| Crystal | Space group | Case | Method | Remark | Theoretical electronic band gap [eV] | experimental value |
|---|---|---|---|---|---|---|
| Pb2SbPO6 | Fm-3m, #225 | keeping the Ba2SbPO6 lattice | r2SCAN meta-GGA | - | 2.20 | - |
| epsilon-FeSi | P213 | at 16 GPa | GW (G0W0 from PBE) | doubtful: the step to a band edge, which was taken from another method's bands, may not hold here | 0.18 | FeSi (cubic B20, P213) at ambient pressure: band gap = 0.07 eV (single crystal, infrared reflectivity) |
| SnGe2O6 | C222 | at 4 GPa | DFT (PBEsol) | - | 2.79 | - |
| HfCo6Ge6 | P6/mmm, #191 | (0001) in-plane biaxial strain of -1.2% | DFT (PBEsol) | - | 0.00 | - |
| baddeleyite-type TiO2 | P21/c | +3% biaxial strain in the (100) plane | HSE06 hybrid DFT | - | 3.72 | TiO2 (TiO2(B)): band gap = 3.0 eV (n-type) |
| HgPbF6 | P4/mmm, #123 | - | r2SCAN+D3(BJ) | - | 0.00 | - |
| ordered Ga0.25Al0.75Sb0.5As0.5 | Pm, #6 | +2% [010] uniaxial strain | HSE06@PBE | - | 0.91 | - |
| ScGa3O6 | R3, #146 | - | PBE0 | - | 5.76 | - |
| gallium antimonate | P3121, #152 | - | PBEsol+D3 | - | 2.14 | - |
| FeCoNi2 | Cm, #8 | (001) in-plane biaxial strain of +1% | DFT-LDA | - | 0.00 | - |
| SnPbSi14 | P-42m, #111 | keeping the SnGeSi14 lattice | PBE0 | - | 1.04 | - |
| ReNiAs | F-43m, #216 | keeping the ReNiSb lattice | DFT (PBE) | - | 0.00 | - |
| SnHf2N4 | Imma, #74 | keeping the SnGe2N4 lattice | DFT (PBE) | - | 1.73 | - |
| silicon | - | sheet | PW91 | - | 0.00 | - |
| ordered WS1.5Te0.5 | P3m1, #156 | - | optB88-vdW | - | 0.41 | - |
| WO2F | P4/mmm, #123 | - | DFT-LDA | - | 0.00 | - |
| Si2GeN4 | P1, #1 | - | DFT (PBE) | - | 3.75 | - |
| ordered Ge0.5Si0.5O2 | P21/c, #14 | - | HSE06@PBE | - | 4.96 | - |
| ordered Cs0.5Rb0.5 | P4/mmm, #123 | (001) in-plane biaxial strain of -3.6% | optB86b-vdW | - | 0.00 | - |
| ordered Mg0.5Cd0.5Se0.5Te0.5 | Pmm2, #25 | keeping the MgZnSeTe lattice | r2SCAN meta-GGA | - | 1.99 | - |
| ordered InGa0.5Al0.5O3 | Cm, #8 | -3.6% (100) biaxial strain, out-of-plane dimension fixed | HSE06@PBE | - | 3.63 | - |
| IrCo3GeSi3 | R3, #146 | +3% [11-20] uniaxial strain | r2SCAN meta-GGA | - | 0.00 | - |
| titanium orthosilicate | C2, #5 | (001) in-plane biaxial strain of +1.5% | HSEsol | - | 5.34 | - |
| ordered Ba0.75Ca0.25 | Fm-3m, #225 | - | r2SCAN meta-GGA | - | 0.00 | - |
| rock-salt lithium bromide | - | - | HSE06 hybrid DFT | - | 5.99 | band gap = 7.6 eV (rock salt, mostly low-temperature values) |
| W3S5Te | - | sheet, strained +1.5% along both in-plane axes | HSE06 hybrid DFT | - | 2.13 | - |
| Ba2AgSb | Fm-3m, #225 | (110) in-plane biaxial strain of -0.5% | HSE06@PBE | - | 0.50 | - |
| zinc telluride | F-43m, #216 | +2.4% (001) biaxial strain, out-of-plane dimension fixed | PBE0 | - | 2.22 | unstrained ZnTe (cubic, F-43m): band gap = 2.2 eV (298 K) |
| Bi2Te2Se | - | sheet | PBE0@PBE | - | 1.90 | - |
| ordered PbS0.5Se0.5 | R-3m, #166 | - | HSE06 hybrid DFT | - | 0.95 | PbS0.5Se0.5 (alloy, Fm-3m): band gap = 0.33 eV (300 K) |
| Ag2Sn3 | P-3m1, #164 | -2% [11-20] uniaxial strain | vdW-DF | - | 0.00 | - |
| Sc2CaHfO6 | R-3 | at 3 GPa | DFT (PBEsol) | - | 4.42 | - |